ZrBr (R-3m): calculated and measured properties

Lattice constant c. Calculations give 27.99 Å with PBE+D3(BJ). Experiment gives 28.071 Å (X-ray powder diffraction), 28.068 Å (powder, X-ray diffraction) and 28.06 Å (ZrCl type, varies with stoichiometry).

Volume. Calculations give 25.09 Å³/atom with r2SCAN+rVV10, 24.95 Å³/atom with rev-vdW-DF2, 25.53 Å³/atom with r2SCAN+D4, 24.73 Å³/atom with vdW-DF3-opt2, 24.57 Å³/atom with PBE+D3(BJ), 24.32 Å³/atom with vdW-DF-cx, 28.32 Å³/atom with PBE, 24.91 Å³/atom with optB86b-vdW and 25.36 Å³/atom with optB88-vdW. In the lab it is 24.86 Å³/atom (diffraction).

Lattice constant a. Calculations give 3.487 Å with PBE+D3(BJ). Experiment gives 3.506 Å (powder, X-ray diffraction), 3.503 Å (Guinier X-ray powder diffraction), 3.507 Å (ZrCl type) and 3.5 Å (rhombohedral).